First-principles data

compound & space group & case & expt. & theory & remark & result \\
\hline
MgS & P42/mnm & - & - & DSH & - & theoretical smallest direct gap 5.456 eV \\
Al2PtRu2Ti & Cmmm, orthorhombic & - & - & PET-OMat-S (machine-learned potential) & - & bulk modulus 203 GPa \\
Be5HgS3Se3 & P3m1, trigonal & - & - & LDA & - & formation energy -0.80 eV per atom \\
Ga6N5P & P31m, trigonal & constrained to the Al6N5P lattice & - & HSE06 & - & theoretical band gap 3.01 eV \\
Bi2CaS2O2 & Cm, monoclinic & - & - & PBEsol & doubtful & mean electronic relative permittivity 6.992; long-wavelength refractive index (mean over directions) 2.644 \\
α-tantalum hemicarbide & - & - & volume = 13.77 Å³/atom (293 K, diffraction) & vdW-DF-C09 & - & volume 13.7 Å³ per atom \\
TlCdFBr2 & P21/m & -1% biaxial strain in the (001) plane & - & rVV10 & without LO-TO splitting & highest zone-center phonon frequency 319 cm⁻¹ \\
InAsS & P2_1/m, monoclinic & - & - & PBEsol & without LO-TO splitting & highest zone-center phonon frequency 274 cm⁻¹ \\
OsHfP & P-62m, hexagonal & constrained to the TiOsP lattice & - & PBEsol & - & density of states within about 0.2 eV of the Fermi level 0.547 states/eV per atom \\
ordered Mg0.75Cd0.25O & Pmmm, orthorhombic & uniaxial strain ε = +0.75% along [100] & - & r²SCAN & - & energy relative to the unstrained cell 0.469 meV/atom; uniaxial stress, positive in tension 1.915 GPa \\
Al2MnY & Cmcm, orthorhombic & - & - & PBEsol & - & volume 18.3 Å³ per atom \\
KNbO3 & Amm2 & +2.25% shear strain between [001] and [100] & - & HSE06 & - & theoretical band gap 3.53 eV \\
AlIr2Mo & P4/mmm, tetragonal & - & - & SCAN+rVV10 & - & density of states within about 0.2 eV of the Fermi level 0.241 states/eV per atom; mean Fermi velocity 8.308 10⁵ m/s \\
Cs2SeF4Cl2 & I4/m & - & - & PBEsol & - & elastic Debye temperature 116.7 K \\
Rb2Mg2SbBi & P4mm & - & - & HSE06 & - & volume 35.1 Å³ per atom \\
ordered Mo0.5W0.5Ge2 & Cmmm, orthorhombic & at 9 GPa & - & r²SCAN & - & lowest optical phonon at the zone centre (negative if imaginary) 135.6 cm⁻¹ \\